Computed values

When LaWO4 (I41/a) is calculated with PET-OMat-S (machine-learned potential) (remark: without LO-TO splitting), the highest zone-center phonon frequency is 747 cm⁻¹.

When AgSb2F12 (P-1) (+1.6% biaxial strain in the (001) plane) is calculated with rVV10, the volume is 14.7 Å³ per atom. As measured, unstrained AgSb2F12 (P-1) has a volume of 14.65 Å³/atom (diffraction).

When Yb2AgAuIn4 (Amm2) (-1.5% uniaxial strain along [010]) is calculated with LDA (remark: doubtful), the density of states within about 0.2 eV of the Fermi level is 0.338 states/eV per atom.

We ran PBEsol on PuRu (Pm-3m) (+2.4% uniaxial strain along [110]) (remark: doubtful) and found that its volume is 18.3 Å³ per atom. Experiment gives unstrained PuRu (Pm-3m) a volume of 19.03 Å³/atom (diffraction).

When D88 Mn$_{5}$Ge$_{3}$ is calculated with TM, the net magnetic moment is 1.65 μB per atom. Experimentally, Mn5Ge3 (P63/mcm) has a net moment of 1.62 μB/atom (on a bulk sample).

When ordered HfTe$_{0.5}$Se$_{0.5}$ (P$\bar{6}$m2, No. 187) is calculated with MS2, the density of states within about 0.2 eV of the Fermi level is 0.313 states/eV per atom and the mean Fermi velocity is 4.179 10⁵ m/s.

We ran PBEsol on CsAuHgO2 (Cmme) (remark: doubtful) and found that its hole mass (harmonic mean over directions) is 2.069 m_e.

When Cs$_{2}$Ca$_{2}$PAs (P4mm, No. 99) (at the lattice parameters of Cs$_{2}$Sr$_{2}$PAs) is calculated with HSE06, the calculated smallest direct gap is 1.942 eV, the shear modulus (Hill average) is 9.30 GPa, the Young's modulus (Hill average) is 22.59 GPa, the elastic constant C11 is 36.21 GPa, the elastic constant C12 is -0.52 GPa and the elastic constant C13 is 7.29 GPa.

We ran LAK on Sc$_{6}$LuGaO (F$\bar{4}$3m, No. 216) (at the lattice parameters of Y$_{6}$LuGaO) and found that its density of states within about 0.2 eV of the Fermi level is 0.758 states/eV per atom.

When Pb2CdNSb (P4/mmm) is calculated with PET-OMat-S (machine-learned potential), the lowest optical phonon at the zone centre (negative if imaginary) is -172.8 cm⁻¹.

When POCl$_{3}$ (Pmn2$_{1}$, No. 31) (at a pressure of 1.5 GPa) is calculated with G0W0+BSE, the median energy of the optical transitions is 13.04 eV.

When ZrMnPt$_{2}$ (P4/mmm, No. 123) (at the lattice parameters of ZrMnRh$_{2}$) is calculated with r2SCAN, the density of states within about 0.4 eV of the Fermi level is 0.703 states/eV per atom and the largest spin moment on one atom is 3.774 μB.

We ran HSE06 on W2Mo8AlNi (P-1) and found that its calculated band gap is 0.00 eV.

When Pt3Cu2 (R-3m) (at 5 GPa) is calculated with r2SCAN, the change in volume is -2.064 %.

We ran LDA on Rb$_{2}$NaNF$_{6}$ (Fm$\bar{3}$m, No. 225) (at the lattice parameters of Cs$_{2}$NaNF$_{6}$) (remark: doubtful) and found that its hole mass (harmonic mean over directions) is 6.438 m_e.

When scheelite-type BaWO4 (I41/a) (+1% biaxial strain in the (100) plane) is calculated with HSE06, the volume is 17.1 Å³ per atom.

We ran HSE06 on NaLiGaSbS4 (P2/m) and found that its calculated smallest direct gap is 1.623 eV and its hole mass (harmonic mean over directions) is 0.509 m_e.

We ran HSE06 on Rb3Cs3Cd6AsP5 (P31m) and found that its calculated smallest direct gap is 0.856 eV.

We ran r2SCAN+rVV10 on CrPtF6 (P-31c) (on the lattice of CoPtF6) and found that its largest spin moment on one atom is 2.560 μB.

We ran AM05 on AgAlS$_{2}$ (Ama2, No. 40) and found that its formation energy is -0.64 eV per atom.

When PtSn4 (Ccce) (+0.5% uniaxial strain along [100]) is calculated with r2SCAN (remark: doubtful: the k-mesh, or the interpolation on it, may be too coarse), the lattice constant a is 6.493 Å, the lattice constant b is 11.44 Å and the lattice constant c is 6.451 Å. Experiment gives PtSn4 (orthorhombic PtSn4, Ccce) a = 6.418, b = 11.366, c = 6.384 Å (Ccce setting, diffraction refinement, on the paper's own axes).

We ran r2SCAN on LiTaS$_{3}$ (Pnma, No. 62) (+1% (010) biaxial strain) and found that its mean electron effective mass is 0.85 electron masses.

When Ti2FeN (R-3m) is calculated with r2SCAN, the density of states within about 0.2 eV of the Fermi level is 0.538 states/eV per atom, the mean Fermi velocity is 2.804 10⁵ m/s, the spin polarisation near the Fermi level is 16.24 %, the elastic constant C11 is 342.9 GPa, the elastic constant C12 is 101.8 GPa and the elastic constant C13 is 57.93 GPa.

When LiVC$_{2}$O$_{6}$ (R$\bar{3}$, No. 148) is calculated with PBEsol, the transverse speed of sound in a polycrystal is 3.663 km/s and the elastic Debye temperature is 580.1 K.

When TiRu$_{2}$Ni$_{3}$Al$_{4}$ (P4mm, No. 99) is calculated with WC, the density of states within about 0.2 eV of the Fermi level is 0.473 states/eV per atom.

We ran OFR2 on WIr5 (Amm2) and found that its density of states within about 0.2 eV of the Fermi level is 0.800 states/eV per atom.

We ran HSE06+D3(BJ) on Cu$_{2}$MoCl$_{6}$ (R$\bar{3}$, No. 148) and found that its net magnetic moment is 0.22 μB per atom.

When CeAu2Sn2 (#139) is calculated with r2SCAN, the reflectance at 589 nm is 56.73 %, the refractive index at 589 nm is 3.233, the extinction coefficient at 589 nm is 3.459, the refractive index at 193 nm is 1.060 and the extinction coefficient at 193 nm is 1.879.

When CuGa2SiO6 (P-6m2) is calculated with r2SCAN+D4, the density of states within about 0.2 eV of the Fermi level is 0.166 states/eV per atom.

We ran PET-OMAD-S (machine-learned potential) on NbW$_{2}$ (Fd$\bar{3}$m, No. 227) and found that its shear modulus (Hill average) is 87.91 GPa, its Young's modulus (Hill average) is 235.7 GPa, its elastic constant C11 is 345.2 GPa, its elastic constant C12 is 197.2 GPa, its elastic constant C44 is 98.60 GPa and its Poisson's ratio (Hill average) is 0.341.

We ran rVV10 on PbZnTe2 (R3m) (-2% biaxial strain in the (0001) plane) and found that its calculated smallest direct gap is 0.887 eV.

When Ca$_{2}$MgSi$_{2}$Se$_{7}$ (P$\bar{4}$2$_{1}$m, No. 113) is calculated with PBEsol, the formation energy is -1.04 eV per atom.